Calculated properties

PBEsol predicts that body-centered cubic Co has a density of 9.288 g/cm³, a mean distance to the nearest neighbour of 2.392 Å, a lattice constant a of 2.762 Å and a mean distance from the Co site to its 8 nearest neighbours of 2.392 Å. When it is measured, a = 2.82 Å (bcc). When Co (hcp, P63/mmc) is measured, the density is 8.86 g/cm³ (293 K).
r2SCAN gives Rh2Se3 [R-3c] (at 1.5 GPa) (remark: doubtful) a density of states within about 0.2 eV of the Fermi level of 0.110 states/eV per atom.
PBEsol gives Ti3La2Li2O10 [I4/mmm] (at 8 GPa) a change in volume of -6.465 %.
PBE gives InNi2Zr2 [P4/mbm] a lattice constant a of 7.212 Å and a lattice constant c of 3.336 Å.
PBEsol+U predicts that ordered Cd0.5Zn0.5WO4 [P2] has a computed band gap of 2.96 eV.
PBEsol gives GaCoNa2O4 [C2/m] (+2.4% strain along [010], no Poisson relaxation) a lowest optical phonon at the zone centre (negative if imaginary) of 168.6 cm⁻¹.
PBEsol predicts that a free-standing 2D crystal of GaSe (biaxially strained in plane by +4%) has a lowest optical phonon at the zone centre (negative if imaginary) of 53.42 cm⁻¹.
WC gives Ni2Ge [P63/mmc] ((0001) in-plane biaxial strain of +2%, no out-of-plane cell relaxation) a density of states within about 0.2 eV of the Fermi level of 0.641 states/eV per atom, an energy relative to the unstrained cell of 12.94 meV/atom and a mean in-plane stress, positive in tension of 8.620 GPa.
PBEsol gives ordered GeTe0.25Se0.75 [R3m] (at 2 GPa) (remark: without LO-TO splitting) a top optical phonon of 154 cm⁻¹.
PBEsol gives AlGaO3 [Pm-3m] a density of states within about 0.2 eV of the Fermi level of 0.454 states/eV per atom.
PBEsol gives ordered HgS0.25Se0.25Te0.5 [P3m1] a volume of 30.9 Å³ per atom.
PET-OMat-S (machine-learned potential) gives ordered Cd0.5Hg0.5S [R3m] a shear modulus (Hill average) of 17.23 GPa, a Young's modulus (Hill average) of 46.47 GPa, an elastic constant C11 of 80.19 GPa, an elastic constant C12 of 39.50 GPa, an elastic constant C13 of 33.83 GPa and an elastic constant C33 of 85.04 GPa.
MS2 gives HfSSe [P3m1] (remark: doubtful: it includes the strain energy of another functional's geometry) an energy of formation of -1.50 eV per atom.
SevenNet-0 (machine-learned potential) gives CeCdCuO4 [I4mm] (+1.5% uniaxial strain along [110]) a volume of 12.9 Å³ per atom.
SevenNet-l3i5 (machine-learned potential) predicts that ordered Mg1.5Zn0.5SiO4 [Pmc21] has a lowest optical phonon at the zone centre (negative if imaginary) of 55.98 cm⁻¹.
PBEsol predicts that PbMo6S8 Chevrel phase (-1.2% biaxial strain parallel to (0001)) has a lattice constant a of 8.972 Å, a lattice constant c of 11.51 Å, a density of 6.450 g/cm³, a mean distance to the nearest neighbour of 2.419 Å, a shortest distance from Mo to its first shell of neighbours of 2.371 Å and a longest distance from Mo to its first shell of neighbours of 2.762 Å. In experiments on unstrained PbMo6S8 (R-3), a = 9.198, c = 11.442 Å (diffraction). In experiments on unstrained PbMo6S8 (Chevrel, R-3), the density is 6.18 g/cm³.
LDA predicts that HfTa3Si4 [Pmm2] has a density of states within about 0.2 eV of the Fermi level of 0.466 states/eV per atom.
PET-OMat-S (machine-learned potential) gives C54 TiSi2 [Fddd] (+2% strain along [010], no Poisson relaxation) an energy relative to the unstrained cell of 4.157 meV/atom and a uniaxial stress, positive in tension of 4.646 GPa.
bond-order (force field) predicts that Cd3SeTe2 [Imm2] (+1.5% biaxial strain parallel to (001)) has an energy relative to the unstrained cell of 2.380 meV/atom and a mean in-plane stress, positive in tension of 0.796 GPa.
LDA predicts that Sn2CGe [P63mc] has a volume of 20.8 Å³ per atom.
r2SCAN gives AlLuLa2O6 [P4/mmm] a lattice constant a of 4.074 Å, a lattice constant c of 7.849 Å, a density of 7.340 g/cm³ and a mean distance to the nearest neighbour of 2.102 Å.
AM05 predicts that Sm-type Li has a density of states within about 0.2 eV of the Fermi level of 0.495 states/eV per atom and a mean Fermi velocity of 7.683 10⁵ m/s.
PBEsol predicts that ordered Hf0.25Zr0.75O2 [C2/m] has an energy of formation of -3.51 eV per atom.
r2SCAN gives CsSbP2 [Fd-3m] a density of states within about 0.2 eV of the Fermi level of 0.916 states/eV per atom.